Computed values

InGaTe<sub>2</sub>H<sub>2</sub> [Pmm2, #25]; PET-MAD-S 1.6 (machine-learned potential); V/N: 19.6 Å^3/atom
GaAl<sub>3</sub>P<sub>3</sub>As [R3m, #160], +1% [0001] uniaxial strain; MACE-MPA-0+D3(BJ) (machine-learned potential); V/N: 20.9 Å^3/atom
hcp copper, (0001) plane strained biaxially by -1%; DFT (PBEsol); V/N: 11.2 Å^3/atom [experiment: unstrained Cu (Fm-3m): volume 11.81 Å³/atom (diffraction)]
SrMn2BiO6 [I4mm], no spin; DFT-LDA; V/N: 10.5 Å^3/atom
HfZr<sub>2</sub>TaO<sub>8</sub> [P-4m2, #115], (100) plane strained biaxially by -3%; DFT (PBEsol); V/N: 10.4 Å^3/atom
CsRbGe<sub>2</sub>Cl<sub>6</sub> [Pm, #6], -0.8% [100] uniaxial strain; SevenNet-0 (machine-learned potential); V/N: 35.6 Å^3/atom
Al<sub>2</sub>Ga<sub>2</sub>SiO<sub>8</sub> [C2/m, #12]; DFT (PBE); V/N: 10.3 Å^3/atom
LiHgB<sub>2</sub>C<sub>2</sub> [P-3m1, #164]; rVV10; V/N: 10.8 Å^3/atom
cobalt metal [Fm-3m, #225]; r2SCAN meta-GGA; V/N: 10.9 Å^3/atom [experiment: volume 11.13 Å³/atom (diffraction)]
Li<sub>2</sub>Ni<sub>3</sub>O<sub>3</sub>F<sub>2</sub> [I4/mmm, #139]; PBE+U; V/N: 9.1 Å^3/atom
TiCo<sub>2</sub>NiSi<sub>2</sub> [Pmc2<sub>1</sub>, #26], +1.5% [100] uniaxial strain; PET-OMat-S (machine-learned potential); V/N: 11.9 Å^3/atom
InSn<sub>3</sub> [Fm-3m, #225]; DFT (PBEsol); V/N: 26.3 Å^3/atom
In<sub>2</sub>ZrN<sub>2</sub>S<sub>2</sub> [P-6m2, #187], at 2 GPa; BLYP; V/N: 18.7 Å^3/atom
Ba2SrTi3O9 [P4mm]; DFT (PBE); V/N: 13.1 Å^3/atom
Pb<sub>3</sub>ZrNb<sub>2</sub>O<sub>9</sub> [Cmmm, #65]; PET-OMat-S (machine-learned potential); V/N: 14.2 Å^3/atom
MoVS4 [P-6m2]; PBE+D3(BJ); V/N: 16.9 Å^3/atom
ordered ZnS<sub>0.75</sub>Se<sub>0.25</sub> [P3m1, #156]; r2SCAN meta-GGA; V/N: 20.3 Å^3/atom
BaYCu<sub>2</sub>O<sub>5</sub> [P4/mmm, #123]; DFT (PBE); V/N: 12.7 Å^3/atom
AuIn<sub>3</sub> [C2/m, #12]; DFT (PBEsol); V/N: 23.3 Å^3/atom
SrAl<sub>2</sub>Ge<sub>2</sub> [P-3m1, #164]; DFT (PBE); V/N: 23.7 Å^3/atom
InSb3Se6 [R3m]; vdW-DF-C09; V/N: 26.5 Å^3/atom
FeCoNi<sub>2</sub> [F-43m, #216]; EAM (force field); V/N: 11.3 Å^3/atom
Ga<sub>3</sub>PAs<sub>2</sub> [P6<sub>3</sub>mc, #186], (10-10) plane strained biaxially by +1.6%; DFT (PBE); V/N: 23.6 Å^3/atom
antiperovskite Cr<sub>3</sub>GaN, (001) plane strained biaxially by -1.2%; SevenNet-0 (machine-learned potential); V/N: 11.1 Å^3/atom